Computed values

| compound | symmetry | case | theory | theoretical band gap E$_g$ [eV] | expt. |
|---|---|---|---|---|---|
| γ′-trinickel aluminide | Pm-3m | uniaxial strain ε = +2% along [001] | LDA+SOC | 0.00 | unstrained Ni3Al (Cu3Au type, Pm-3m): band gap 0 eV (a metal, no gap) |
| CuPSr | P-6m2 | - | DFT-HSE06 | 0.00 | - |
| γ-gallium selenide | - | uniaxial strain ε = +2.4% along [1-100] | r2SCANh | 1.68 | unstrained GaSe (R3m): band gap 2.01 eV (295 K, photoluminescence peak) |
| Ba$_2$CdO$_3$ | P-3m1 | - | DFT-r2SCAN | 2.35 | - |